Computed values

[LAK] Mo1 Ta3 W3 (Cm), neutral tantalum vacancy defect (v_Ta) (site 3 of 3), 28-atom supercell: DOS within ~0.4 eV of E_F = 0.676 states/eV per atom
[DFT (LDA)] Ni1 P2 Si1 (P3m1), antimony at the silicon position (Sb_Si), 1/9 substitution: DOS within ~0.4 eV of E_F = 0.372 states/eV per atom
[hybrid DFT (HSE06)] Mg1 N4 Nb2 Sc1 (P2/m): DOS within ~0.4 eV of E_F = 0.279 states/eV per atom
[DFT-PBEsol] Co6 Ga5 Hf1 (Cmmm): DOS within ~0.4 eV of E_F = 0.606 states/eV per atom, spin polarisation in the vicinity of the Fermi level = 11.70 %, Voigt–Reuss–Hill shear modulus = 58.57 GPa, Young's modulus (Voigt–Reuss–Hill average) = 159.5 GPa, largest on-site spin moment = 0.297 Bohr magnetons, ν_H = 0.362
[DFT (LDA)] Ta (Im-3m), substitutional cobalt dopant (Co_Ta), 1/32 substitution (remark: doubtful): DOS within ~0.4 eV of E_F = 1.216 states/eV per atom
[r²SCAN+D3(BJ)] 2H-TaSe2, strontium at the tantalum position (Sr_Ta), 1/8 substitution (remark: doubtful: the cells may differ in a second way, such as a distortion that only some of them made, so their differences needn't come from the stated change): DOS within ~0.4 eV of E_F = 0.564 states/eV per atom
[vdW-DF-cx] VRh3 (Pm-3m), Cr substituting for Rh, 1 in 24: DOS within ~0.4 eV of E_F = 0.787 states/eV per atom, spin polarisation in the vicinity of the Fermi level = -1.29 %, M_tot per cell = 1.479 Bohr magnetons, largest on-site spin moment = 1.669 Bohr magnetons
[rMS-RPBEl] Ca1 La2 Mg1 (P4/mmm), strontium at the calcium position (Sr_Ca), 1/8 substitution: DOS within ~0.4 eV of E_F = 1.182 states/eV per atom
[optB88-vdW] Al1 Mo6 Pt1 (P-4m2), neutral oxygen in an interstitial position (O_i), 32-atom supercell: DOS within ~0.4 eV of E_F = 0.672 states/eV per atom
[hybrid DFT (HSE06)] TiAuIn2 (P4/mmm), Pb substituting for In, 1 in 16: DOS within ~0.4 eV of E_F = 0.431 states/eV per atom
[DFT (LDA)] Au5SiSb (P4/mmm), Pt substituting for Au (12-fold site), 1 in 20: DOS within ~0.4 eV of E_F = 0.284 states/eV per atom
[HSE06+D3(BJ)] Bi4 Cu1 Te7 (P-3m1), tin at the bismuth position (Sn_Bi) (site 2 of 2), 1/12 substitution: DOS within ~0.4 eV of E_F = 0.384 states/eV per atom
[DFT (LDA)] Bi1 Ge5 La8 (I-4), tin at the germanium position (Sn_Ge) (site 1 of 2), 1/10 substitution: DOS within ~0.4 eV of E_F = 0.637 states/eV per atom
[DFT-PBEsol] O8 W3 (P2/c), tantalum at the tungsten position (Ta_W) (site 1 of 2), 8.33% Ta doping (remark: doubtful: the average over energy may be far from the value at the Fermi level itself, and can even change the other way): DOS within ~0.4 eV of E_F = 0.394 states/eV per atom
[hybrid DFT (HSE06)] W5Mo2C7 (P-6m2), Zr substituting for W (site 1 of 3), 6.67% Zr: DOS within ~0.4 eV of E_F = 0.166 states/eV per atom
[r²SCAN+rVV10] Pt6ZnSb (Fm-3m), neutral Zn vacancy, 32-atom cell: DOS within ~0.4 eV of E_F = 0.575 states/eV per atom
[rMS-RPBEl] hexagonal TiB2, germanium at the titanium position (Ge_Ti), 1/8 substitution: DOS within ~0.4 eV of E_F = 0.220 states/eV per atom
[HISS] D019 Fe3Ga (P63/mmc): DOS within ~0.4 eV of E_F = 0.296 states/eV per atom, spin polarisation in the vicinity of the Fermi level = -28.30 %, largest on-site spin moment = 2.976 Bohr magnetons; vs measured: Fe3Ga (Fm-3m): ordered moment = 2.5 μB (for Fe)
[r²SCAN+rVV10] LiBa3Ru2O9 (P-3m1), neutral Ba vacancy (site 1 of 2), 30-atom cell: DOS within ~0.4 eV of E_F = 0.569 states/eV per atom
[hybrid DFT (HSE06)] Cu3 Mg1 Zn2 (P6_3/mmc): DOS within ~0.4 eV of E_F = 0.202 states/eV per atom
[DFT-PBEsol] Al1 Hf3 N1 (Cmcm), selenium at the nitrogen position (Se_N), 1/6 substitution: DOS within ~0.4 eV of E_F = 0.492 states/eV per atom
[AM05] Ca11 Sr1 (P4/mmm), barium at the calcium position (Ba_Ca) (site 3 of 5), 1/22 substitution: DOS within ~0.4 eV of E_F = 1.166 states/eV per atom
[hybrid DFT (HSE06)] Al1 Au2 Sc3 Zn3 (Cm): DOS within ~0.4 eV of E_F = 0.379 states/eV per atom
[DFT-PBEsol] Co1 Nb1 Si1 (P-62m): DOS within ~0.4 eV of E_F = 0.859 states/eV per atom